{"formula": "SrZnCdGeSi", "sg": "C2", "xc": "r2SCAN+SOC", "volume [Å³ per atom]": 21.5}
{"formula": "AlHfIrSr", "sg": "F-43m, no. 216", "xc": "OFR2", "energy of formation [eV per atom]": -0.16}
{"formula": "RbCrS2", "sg": "R3m", "case": "+2% biaxial strain in the (10-10) plane, other dimensions held", "xc": "PBEsol0", "net moment [μB per atom]": 0.75}
{"formula": "RuV2", "sg": "P-3m1, no. 164", "xc": "DFT (LDA)", "energy of formation [eV per atom]": -0.31}
{"formula": "Na", "sg": "Im-3m, no. 229", "expt.": "volume = 37.71 Å³/atom (5 K, diffraction)", "xc": "vdW-DF3-opt1", "volume [Å³ per atom]": 35.5}
{"formula": "CrRh4", "sg": "I4/m, no. 87", "xc": "DFT-PBEsol", "density of states within about 0.2 eV of the Fermi level [states/eV per atom]": 1.131, "spin polarisation near the Fermi level [%]": 9.98, "largest spin moment on one atom [μB]": 1.546}
{"formula": "Ba2CdWO6", "sg": "I4/m", "case": "at 4 GPa", "xc": "DFT-HSE06", "volume [Å³ per atom]": 14.1}
{"formula": "C3HfZr2", "sg": "P3m1, no. 156", "case": "+1.6% biaxial strain parallel to (0001), zero out-of-plane strain", "xc": "DFT-HSE06", "remark": "without LO-TO splitting", "top optical phonon [cm⁻¹]": 666}
{"formula": "N4Si2SrZn", "sg": "I-4, no. 82", "xc": "DFT-PBEsol", "mean electron mass [electron masses]": 0.33}
{"formula": "ordered Cd0.25Hg0.25Zn0.5Se", "sg": "P-42m, no. 111", "case": "cell parameters taken from CdHgZn2S4", "xc": "PET-OMAD-S (machine-learned potential)", "remark": "without LO-TO splitting", "top optical phonon [cm⁻¹]": 272}
{"formula": "As2CaCu2", "sg": "P-3m1, no. 164", "case": "cell parameters taken from CaMn2As2", "xc": "DFT-r2SCAN", "density of states within about 0.2 eV of the Fermi level [states/eV per atom]": 0.801}
{"formula": "CoPt8", "sg": "I4/mmm, no. 139", "case": "+1.5% biaxial strain parallel to (001)", "xc": "HSE03", "calculated band gap [eV]": 0.00}